Calculated properties

Crystal & Symmetry & Functional & Result & expt. \\
\hline
Y3Ir2Ge3 & Cmcm, No. 63 & r2SCAN & partial DOS of Y 4d states at EF per eV and Y atom 0.38; partial DOS of Ir 5d states at EF per eV and Ir atom 0.42; partial DOS of Ge 4s states at EF per eV and Ge atom 0.015; partial DOS of Ge 4p states at EF per eV and Ge atom 0.27 & - \\
Hf8RhPd3 & P4/mmm & r2SCAN & density of states at the Fermi level with spin-orbit coupling 0.65 per eV per atom & - \\
Zn2Te3O8 & C2/c, No. 15 & HSE06 & computed min. direct gap 4.75 eV; computed band-gap energy (incl. SOC) 4.72 eV; computed spin-orbit-corrected direct band-gap energy 4.72 eV & band gap 3.75 eV (single crystal, optical absorption) \\
Ba4Ce3O10 & I4/mmm, No. 139 & r2SCAN shifted to the HSE06 gap & n(E ⊥ c) at 589 nm 2.04; refractive index nc at 589 nm 2.07 & - \\